First-principles data

At the DD-RSH-CAM level, a substitutional Ni impurity at the Ag site (NiAg) in monoclinic Ag2CO3 (1/12 substitution) (remark: doubtful) shows a computed largest energy gap near the Fermi level of 1.606 eV. Experimentally, Ag2CO3 (P21/m) has an optical gap of 2.36 eV (from a Tauc plot for an indirect gap, at an unstated temperature, by diffuse reflectance, on a powder).